DFT results

Crystal  Space group  System  Functional  Remark  Result  experiment
Sn2SeSTe2  Pm  -  r2SCAN+rVV10  -  DOS within ~0.4 eV of EF 0.241 states/eV per atom; alloy formation enthalpy from the P21/m parent compounds SnSTe and SnSeTe 1.589 meV/atom  -
Ca2Pt4Ga3Al  P-4m2  neutral Ca self-interstitial, 30 atoms per supercell, pure elements as reference  rev-vdW-DF2  doubtful: it includes the strain energy of another functional's geometry  defect formation energy 3.00 eV  -
MgMnRh2  P4/mmm  neutral Rh-on-Mg antisite, 32-atom cell  PBEsol+DMFT  -  largest long-lived d-shell local moment in the paramagnetic state 3.731 μB; largest instantaneous d-shell moment m_inst 3.875 μB  -
SrMgZnGa2  I-4m2  (1 0 0) surface, film thickness 6.5 Å  HSE12s  -  DOS within ~0.2 eV of EF 0.534 states/eV per atom  -
MgMnIn4Se5S3  P1  -  DFT-r2SCAN  -  net spin moment 0.36 μB/atom  -
HfZr2TiSi8  Amm2  substitutional Ta on the Zr site, doped with 25% tantalum  DFT-PBEsol  -  DOS within ~0.4 eV of EF 0.325 states/eV per atom  -
La5Pb3S  P6_3/mcm  neutral N interstitial, supercell of 36 atoms  DFT-r2SCAN  -  maximum host-atom displacement 0.198 Å  -
Ba3Ga2Ge2  Immm  (0 1 0) surface, film thickness 12.4 Å  DFT-PBEsol  -  electron work function 3.18 eV  -
double perovskite Ba2ScTaO6  -  -  QSGW  -  calculated band gap Eg 5.88 eV  band gap 4.66 eV (powder, diffuse reflectance)
CuCoAs  P4/nmm  substitutional Sn on the As site, 1 of 8 replaced  DFT-PBEsol  doubtful  total magnetic moment per cell 0.000 μB  -
SnZnGe2O6  C2/c  -  DFT-HSE06  -  calculated band gap Eg 3.26 eV  -
CaCu3S3  R-3  -  DFT-PBEsol  -  DOS within ~0.4 eV of EF 0.628 states/eV per atom  -
CrNi4  I4/m  (1 0 1) surface, film thickness 8.7 Å  mBEEF  -  DOS within ~0.2 eV of EF 1.356 states/eV per atom  -
MgCdHg2Te4  R3m  (11-20) surface, film thickness 11.5 Å  DFT-r2SCAN  -  surface energy γ 0.23 J m⁻²  -
FeRhS4  P2_1/c  -  DFT-PBEsol  -  DOS within ~0.4 eV of EF 0.615 states/eV per atom  -
Mg3MnO4  Pmmm  substitutional N on the O site (site 1 of 3), 1 of 16 replaced  DFT-r2SCAN  doubtful  total magnetic moment per cell 0.000 μB; largest single-site spin moment (m_max) 4.415 μB  -